Simulation summary

HSE06 gives the gallium aluminum nitride GaAl<sub>2</sub>N<sub>3</sub> in Imm2, no. 44 (-0.75% axial strain in the [001] direction) a theoretical band gap of 4.57 eV. When GaAl2N3 (alloy, P63mc) is measured, the band gap is 4.87 eV (film, optical transmittance and reflectance).

r2SCAN+rVV10+SOC gives the La-Sc-Ni-In compound LaScNi<sub>4</sub>In<sub>2</sub> in P-6m2, no. 187 a theoretical band gap of 0.00 eV.

LDA gives the W-Sn compound WSn<sub>2</sub> in I4/mcm, no. 140 a theoretical band gap of 0.00 eV.

DD-RSH-CAM predicts that Al2S3 in C2/m (-1% biaxial strain in the (001) plane) has a theoretical band gap of 4.11 eV. In the lab, unstrained Al2S3 (α, P61) shows a band gap of 4.1 eV (300 K).

GW (G₀W₀@r2SCAN) predicts that HgZn<sub>3</sub>SeTe<sub>3</sub> in R3m, no. 160 (at 3 gigapascals) has a theoretical band gap of 0.82 eV.

PBEsol gives the strontium calcium oxide SrCa<sub>4</sub>O<sub>5</sub> in C2/m, no. 12 a theoretical band gap of 3.44 eV.

HSE06 gives CaAg<sub>2</sub>SiS<sub>4</sub> in I222, no. 23 a theoretical band gap of 1.47 eV.

HSE06 gives magnesium germanium phosphide in P-4m2, no. 115 a theoretical band gap of 1.09 eV. In experiments on MgGeP2 (sphalerite, F-43m), the band gap is 2.0 eV.

evGW@r2SCAN predicts that the sodium palladium selenide Na<sub>2</sub>PdSe<sub>2</sub> in Cmc2<sub>1</sub>, no. 36 has a theoretical band gap of 2.06 eV.

r2SCAN+D3(BJ) gives zirconium ditelluride in R-3m, no. 166 (at 1.5 gigapascals) a theoretical band gap of 0.00 eV.

HSE06 gives CaHOBr in P6<sub>3</sub>mc, no. 186 (cell parameters taken from SrHOBr) a theoretical band gap of 5.32 eV.

HSE06 predicts that IrAsS in Pca2<sub>1</sub>, no. 29 has a theoretical band gap of 2.24 eV.